When NbAuAl in P-6m2 is calculated with r2SCAN, the theoretical band gap is 0.0 eV.
When LiThBr5 in C2/c is calculated with HSE06, the theoretical band gap is 4.9 eV.
When intermetallic PdAu5Zn6 in No. 71 is calculated with r2SCAN, the theoretical band gap is 0.0 eV.
When Ac4AuS7 (actinium gold sulfide) in No. 12 is calculated with r2SCAN+rVV10, the theoretical band gap is 0.0 eV.
We ran HSE06 on BaAgScS3 in P21/m and found that its theoretical band gap is 1.7 eV.
We ran HSE06 on BaZr(AsO4)2 in No. 12 and found that its theoretical band gap is 5.7 eV.
When CeGdCu2O2S2 in P4mm is calculated with HSE06, the theoretical band gap is 2.5 eV.
When GdYO2Br2 in P4mm is calculated with r2SCAN+rVV10, the theoretical band gap is 4.5 eV.
In the lab, Bi4Ti3O12 (phase not stated) shows a band gap of 3.2 eV. When tetragonal Bi4Ti3O12 is calculated with GW (G0W0 from r2SCAN), the theoretical band gap is 2.6 eV.
We ran HSE06 on MnSc3O7 (manganese scandium oxide) in No. 4 and found that its theoretical band gap is 1.7 eV.
When K2Pd(CO3)2 in No. 12 is calculated with HSE06, the theoretical band gap is 2.7 eV.
We ran HSE06 on RbMn(SeO4)2 in No. 2 and found that its theoretical band gap is 3.2 eV.
When V2SnC (vanadium tin carbide) in No. 166 is calculated with r2SCAN, the theoretical band gap is 0.0 eV.
When Rh5AgIn4 in P4/mmm is calculated with HSE06, the theoretical band gap is 0.0 eV.
We ran r2SCAN on intermetallic AmPt in No. 63 and found that its theoretical band gap is 0.0 eV.
We ran HSE06 on Ag4Sn2Te5 in R-3m and found that its theoretical band gap is 0.0 eV.
When Ag2PdCl4 (silver palladium chloride) in No. 64 is calculated with GW (G0W0 from r2SCAN), the theoretical band gap is 2.7 eV.
We ran HSE06 on C9H3BCl4F2N2 in No. 2 and found that its theoretical band gap is 2.0 eV.
We ran HSE06 on Ba3In2(AsO4)4 in No. 14 and found that its theoretical band gap is 5.0 eV.
Experiment gives SrMnO3 (4H hexagonal perovskite, P63/mmc) a band gap of 2.5 eV (film, UV-Vis transmission). We ran HSE06 on SrMnO3 in C2/m and found that its theoretical band gap is 3.9 eV.
When C4H4N4O2Zn in No. 14 is calculated with r2SCAN+rVV10, the theoretical band gap is 5.3 eV.
We ran HSE06 on Cd2MnBr6 (cadmium manganese bromide) in No. 162 and found that its theoretical band gap is 3.9 eV.
When ZnAuO2 in R-3m is calculated with r2SCAN, the theoretical band gap is 0.0 eV.
When Li2Ca2BiSb in P-6m2 is calculated with HSE06, the theoretical band gap is 0.8 eV.